ordered Mg₀.₂₅Zn₀.₇₅O [P4̄m2]
functional: PBEsol
lowest q = 0 optical phonon frequency ν_opt (minus sign if imaginary): 99.72 cm-1
mean κ_lat (T = 300 K): 31.96 W/(m K)
in-plane (⊥ c) lattice thermal conductivity at 300 K: 34.60 W/(m K)
κL along the c axis at 300 K: 26.68 W/(m K)
average lattice thermal conductivity of the isotopically pure crystal at 300 K: 34.47 W/(m K)

Ti₂InC MAX phase
functional: PBEsol
average volume per atom: 14.7 Å³/atom

ZrHfNbN₃ [P3m1]
functional: vdW-DF3-opt1
E_form: -1.77 eV/atom

hexagonal close-packed Rh, 12 GPa
functional: HSE06
calculated VBM–CBM gap: 0.00 eV
observed: Rh (Fm-3m) at ambient pressure: band gap 0 eV (a metal, no gap)

Sr₂Ni₂Ru₂Si₃Ge [C2], ε_biax = +1.5% in the (001) plane, all other strains zero
functional: HSE12s+SOC
D(E) averaged from about 0.2 eV below to about 0.2 eV above EF: 0.245 states/eV per atom
strain energy per atom: 5.012 meV atom⁻¹
mean in-plane stress σ∥ (positive = tensile): 2.927 GPa

Ag3SbO4 [P-43n], -2% uniaxial strain along [110]
functional: HSE06
strain energy per atom: 0.450 meV atom⁻¹
longitudinal stress in uniaxial tension (+) or compression (−): -0.544 GPa

Al₂W₅ [R3̄m]
functional: PBEsol
average volume per atom: 15.4 Å³/atom

CuAgIn₂Se₂Te₂ [P1], +2.25% shear, axes [010] and [100]
functional: TPSSh
calculated VBM–CBM gap: 0.61 eV

Heusler ZrNi₂Ga [Fm3̄m]
functional: HISS+SOC
D(E) averaged from about 0.2 eV below to about 0.2 eV above EF: 0.531 states/eV per atom
mean carrier speed at the Fermi energy: 4.120 10⁵ m/s

ZnCd₂S₃ [Cmc2₁]
functional: LDA
calculated VBM–CBM gap: 1.14 eV

CaAl₂TiO₆ [R3̄]
functional: PBEsol
average volume per atom: 11.7 Å³/atom

Ba₂TiFeO₆ [Fm3̄m]
functional: PBEsol
remark: doubtful; without LO-TO splitting
highest Γ-point phonon frequency: 692 cm-1

CaHN [I4mm]
functional: PBEsol+D3
average volume per atom: 11.2 Å³/atom

Ti₃S [R3̄c]
functional: HSE06
remark: without LO-TO splitting
highest Γ-point phonon frequency: 509 cm-1

Y₂InS [R3̄m]
functional: r2SCAN
calculated VBM–CBM gap: 0.00 eV

BeSe [P4₂/mnm], +2% axial strain in the [001] direction
functional: r2SCAN
calculated smallest valence-to-conduction band gap at the same k-point: 3.572 eV
observed: unstrained BeSe (zincblende, F-43m): smallest direct gap 5.5 eV (direct gap at zone centre)

Sr₂Mg₂Au₂Si₃Ge [C2]
functional: HSE03
D(E) averaged from about 0.2 eV below to about 0.2 eV above EF: 0.215 states/eV per atom

Sr2YSbO6 [C2/m]
functional: r2SCAN
calculated smallest valence-to-conduction band gap at the same k-point: 4.808 eV

IrSbP [P2₁/c], -1.5% biaxial strain parallel to (001)
functional: PBEsol
average volume per atom: 18.0 Å³/atom

BaTa₂O₆ [P4/mmm]
functional: HSE06
calculated VBM–CBM gap: 3.66 eV
observed: BaTa2O6 (orthorhombic): band gap 4.1 eV

Sr₃VPO₈ [R3m]
functional: r²SCAN+D3(BJ)-ATM
average volume per atom: 13.3 Å³/atom

SrCaNI [P3̄m1], ε_biax = -1.5% in the (0001) plane, all other strains zero
functional: PBEsol
strain energy per atom: 4.692 meV atom⁻¹
mean in-plane stress σ∥ (positive = tensile): -2.160 GPa

CuO [P4₂/mmc], +4.5% biaxial strain parallel to (100)
functional: PBEsol
D(E) averaged from about 0.2 eV below to about 0.2 eV above EF: 0.566 states/eV per atom
mean carrier speed at the Fermi energy: 2.906 10⁵ m/s
strain energy per atom: 39.52 meV atom⁻¹
mean in-plane stress σ∥ (positive = tensile): 12.67 GPa

NaInTe₂ [I4̄2d]
functional: optB88-vdW
C33: 17.27 GPa
C44: 9.84 GPa
isotropic Poisson ratio (VRH): 0.378
aggregate compressional wave velocity VP: 2.512 km/s
shear sound speed (polycrystalline): 1.114 km/s
elastic Debye temperature θD: 110.8 K